Calculated properties

Ba6SnSbN2 (P-6m2, no. 187) by r2SCAN meta-GGA → site magnetic moment (max.) 0.35 μ_B, spontaneous magnetization 0.03 T, absolute spin polarisation at the Fermi level 72 %, energy by which FM order is favored over the best competing order 6 meV per magnetic atom
FeIrO4 (Cmmm, no. 65) by r2SCAN meta-GGA → site magnetic moment (max.) 3.72 μ_B, spontaneous magnetization 0.58 T, energy by which FM order is favored over the best competing order 5 meV per magnetic atom
Ni2O(PO4) (I41/amd) by r2SCAN meta-GGA (remark: the magnetic order is undecided) → site magnetic moment (max.) 1.40 μ_B, spontaneous magnetization 0.00 T, absolute spin polarisation at the Fermi level 0.00 %, energy by which FM order is favored over the best competing order -6 meV per magnetic atom
HgCr2Se4 (Fd-3m) by r2SCAN meta-GGA → site magnetic moment (max.) 2.95 μ_B, spontaneous magnetization 0.44 T, energy by which FM order is favored over the best competing order 17 meV per magnetic atom; vs measured: ordered moment = 3 μB (for Cr, 2 K, saturation magnetization per Cr ion), net moment = 0.857 μB/atom (give or take 0.1, at 2 K, by magnetometry, on a single crystal)